DFT results

Sc2ZrN3 in P-3m1 / r²SCAN / lattice constant a 3.201 Å / lattice constant c 7.841 Å
rhombohedral BiCuSr in R3m / r²SCAN / lattice constant a 4.614 Å / lattice constant c 27.84 Å
RbHgSbSe3 in P21/c / r²SCAN / lattice constant a 7.882 Å / lattice constant b 11.43 Å / lattice constant c 9.009 Å / β of the conventional cell 106.6 °; vs expt.: a = 7.758, b = 11.234, c = 8.849 Å (X-ray diffraction, on the paper's own axes)
trigonal S$_{7}$SeVW$_{3}$ in P3m1, $\mathrm{Br_{Se}}$ center, 1 in 4 / r2SCAN+D3(BJ) / lattice constant a 3.182 Å / lattice constant c 24.60 Å / mean distance from the doped site to its 3 nearest neighbours 2.593 Å / change in volume per atom -0.721 %
ZnTa2O6 in P42/mnm, Re substituting for Ta, 1 in 8 / r²SCAN / lattice constant a 4.724 Å / lattice constant c 9.200 Å / mean distance from the doped site to its 6 nearest neighbours 1.967 Å / change in volume per atom -0.528 %
CaLaSe2 in P4/mmm, K substituting for La, 6.25% K / r²SCAN / lattice constant a 4.272 Å / lattice constant c 6.054 Å / mean distance from the doped site to its 6 nearest neighbours 3.083 Å / change in volume per atom 0.495 %
triclinic Bi$_{3}$S$_{4}$Sb$_{3}$Te$_{5}$ in P1, $\mathrm{Mg_{Bi}}$ center (next to 3 S and 3 Te), 1 in 6 / rVV10 / lattice constant a 4.219 Å / lattice constant b 10.13 Å / lattice constant c 11.23 Å / mean distance from the doped site to its 6 nearest neighbours 2.948 Å / change in volume per atom -1.996 %
RhPtCu6 in P4/mmm, Pd substituting for Rh, 1 in 4 / r²SCAN / lattice constant a 3.671 Å / lattice constant c 7.331 Å / mean distance from the doped site to its 12 nearest neighbours 2.596 Å / change in volume per atom 0.276 %
cubic Ca$_{6}$O$_{8}$Sn in Fm$\bar{3}$m, $\mathrm{P_{O}}$ center (6-fold site), 1 in 16 / r²SCAN / lattice constant a 9.733 Å / mean distance from the doped site to its 6 nearest neighbours 2.596 Å / change in volume per atom 5.907 %
rock salt CZr, $\mathrm{S_{C}}$ center, 1 in 16 / r²SCAN / lattice constant a 4.747 Å / mean distance from the doped site to its 6 nearest neighbours 2.499 Å / change in volume per atom 2.265 %
monoclinic Al$_{6}$AsNSb$_{4}$ in C2, $\mathrm{Te_{Sb}}$ center (site 1 of 4), 6.25% Te / r²SCAN / lattice constant a 5.781 Å / lattice constant b 17.19 Å / lattice constant c 5.801 Å / mean distance from the doped site to its 4 nearest neighbours 2.682 Å / change in volume per atom 0.234 %
wolframite InNbO$_{4}$, $\mathrm{Gd_{Nb}}$ center, 1 in 4 / GGA-PBEsol / lattice constant a 4.909 Å / lattice constant b 5.866 Å / lattice constant c 5.234 Å / mean distance from the doped site to its 6 nearest neighbours 2.226 Å / change in volume per atom 4.287 %